DFT results

orthorhombic SnSr₂O₄ (Cmce)
functional: LAK
theoretical energy band gap: 4.0 eV
lab value: optical gap = 4.6 eV (roughly, at an unstated temperature, by optical absorption)

LaNi2P2 (I4/mmm)
functional: BEEF-vdW
V/N: 16 A^3/atom
lab value: volume = 15.47 Å³/atom (diffraction)

HfTi4VN6 (P4/mmm)
functional: optB88-vdW
density of electronic states g(E) within roughly 0.4 eV on either side of the Fermi level: 0.527 states/eV per atom

YPdZn4 (R3m)
functional: MACE-MPA-0 (machine-learned potential)
lowest zone-center optical phonon frequency (negative if imaginary): 71.67 1/cm

hexagonal Al₂In₃Hf₃ (P-62m)
functional: DFT (PBEsol)
E_form: -0.2 eV per atom

trigonal Al₃PAs₂ (P3m1)
functional: HSE06 hybrid DFT
theoretical energy band gap: 2.3 eV

rhombohedral CuLiBaSi (R3m)
functional: HISS+SOC
density of electronic states g(E) within roughly 0.2 eV on either side of the Fermi level: 0.245 states/eV per atom
Fermi velocity averaged over the Fermi surface: 5.567 10⁵ m/s

half-Heusler MgPtSb (F-43m)
functional: DFT (PBEsol)
E_form: -0.7 eV per atom